GGA-PBE gives a (1 0 0)-oriented tetragonal Mo$_{3}$B$_{2}$ surface [P4/mbm, tetragonal] (9.0 Å film) an average distance from each atom to its closest neighbor of 2.124 angstrom, a slab thickness between the outermost nuclei of 7.711 angstrom and a min. internuclear distance of 1.791 angstrom.
GGA-PBE predicts that a (1 0 0)-oriented orthorhombic CoW$_{2}$B$_{2}$ surface [Immm, orthorhombic] (4.7 Å film) (remark: doubtful: it includes the strain energy of another functional's geometry) has an E$_{surf}$ of 4.19 J m-2.
r2SCAN+SOC predicts that a (11$\bar{2}$0)-oriented trigonal Sn$_{2}$PdAu surface [P$\bar{3}$m1, trigonal] (4.2 Å film) has an electron work function of 4.34 eV.
HSE06@PBE gives Ga3PAs2 [Imm2] a computed min. direct gap of 1.333 eV.
optB88-vdW predicts that monoclinic Bi$_{2}$Sb$_{2}$S$_{3}$Te$_{3}$ [C2/m, monoclinic] has an E$_{form}$ of -0.25 eV/atom.
MACE-MPA-0 (machine-learned potential) gives the (111) surface of bcc Fe [Im-3m] (12.1 Å film) an E$_{surf}$ of 2.70 J m-2. In experiments on Fe (δ, Im-3m), the mean surface energy is 2.22 J/m² (high temperature, printed temperature unit doubtful).
r²SCAN gives a La atom occupying a Sr lattice site in cubic TiSrO$_{3}$ [Pm$\bar{3}$m, cubic] (1 in 8) (remark: doubtful: the cell's symmetry or starting geometry may have kept it from a lower structure) a substitution energy E$_{sub}$ of -1.11 eV.
GGA-PBEsol gives the (11-20) surface of Cd2AsBr [P3m1] (9.0 Å film) a conduction band minimum below the vacuum level of 4.36 eV.
PET-OMat-S (machine-learned potential) predicts that a (1 0 0)-oriented orthorhombic PdCoGe$_{2}$ surface [Pmn2$_{1}$, orthorhombic] (8.5 Å film) has an E$_{surf}$ of 1.26 J m-2.
rev-vdW-DF2 gives a (0 0 1)-oriented S-phase Al$_{2}$CuMg surface (10.6 Å film) (remark: doubtful: it includes the strain energy of another functional's geometry) an E$_{surf}$ of 1.50 J m-2.
HSE06@PBE gives a Ga atom occupying an In lattice site in elpasolite InAgCs$_{2}$Cl$_{6}$ (1 in 4) a computed maximum bandgap in the neighbourhood of the Fermi energy of 2.267 eV and a computed HOMO-LUMO gap of 2.267 eV.
GGA-PBE gives a neutral Y monovacancy in rhombohedral InSc$_{2}$YN$_{4}$ [R3m, rhombohedral] (32-atom cell) (remark: doubtful) a cell spin magnetic moment of 0.468 Bohr magnetons and a maximum local spin moment of 0.187 Bohr magnetons.
DFT-LDA gives a (0 0 1)-oriented MnP-type RuAs surface (6.3 Å film) (remark: doubtful: it includes the strain energy of another functional's geometry) an E$_{surf}$ of 1.87 J m-2.
MACE-MPA-0+D3(BJ) (machine-learned potential) gives rhombohedral Zn$_{3}$Cd$_{2}$S$_{3}$Se$_{2}$ [R3m, rhombohedral] a volume per atom of 23.1 Å^3/atom.
PBE+D3(BJ) gives a two-dimensional crystal of monoclinic SnTiS$_{4}$ [C2/m, monoclinic] (1 layer) an electron work function of 6.30 eV.
HSE06@PBE predicts that wurtzite ZnO [P63mc] has a computed energy gap of 2.58 eV. Experimentally, it has a band gap of 3.37 eV (wurtzite).
HSE06@PBE gives a (0 1 0)-oriented orthorhombic ZrHfO$_{4}$ surface [Pmmn, orthorhombic] (3.6 Å film) a computed min. direct gap of 5.603 eV.
GGA-PBE gives AlH3 [Fd-3m] a unit cell dimension a of 9.065 angstrom, a density of 1.070 g/cm³, an average distance from each atom to its closest neighbor of 1.723 angstrom and a mean Al–neighbor distance (6 nearest neighbors) of 1.723 angstrom. Measurements on AlH3 (Fd-3m) find a = 9.004 Å (powder neutron and synchrotron X-ray diffraction). Measurements on AlH3 (R-3c) find a density of 1.48 g/cm³.
PBE+D3(BJ) predicts that a two-dimensional crystal of GaAl$_{3}$In$_{2}$Se$_{4}$S$_{2}$ (remark: doubtful) has a conduction band minimum below the vacuum level of 3.84 eV.
GGA-PBE gives the (110) surface of RuCuAl2 [P4/mmm] (4.3 Å film) (remark: doubtful: it includes the strain energy of another functional's geometry) an E$_{surf}$ of 1.63 J m-2.
HSE06@PBE gives a (11$\bar{2}$0)-oriented slab of GaAlSbBi (about 9 Å thick (on the ordered crystal's own axes), with As for the outermost Bi) a VBM depth below vacuum of 4.94 eV.
GGA-PBE gives alpha-cristobalite GeO$_{2}$ [P4$_{1}$2$_{1}$2, tetragonal] an E$_{form}$ of -1.61 eV/atom. In the lab, GeO2 (amorphous) shows a formation enthalpy of -128.3 kcal/mol (298 K, glass).
AM05 gives the (110) surface of YSc2N3 [I4/mmm] (6.9 Å film) a conduction band minimum below the vacuum level of 2.83 eV.
vdW-DF-cx predicts that AuAlTe2 [R3m] has a density of electronic states g(E) within roughly 0.2 eV on either side of the Fermi level of 0.194 states/eV per atom and an average v$_{F}$ of 3.678 10⁵ m/s.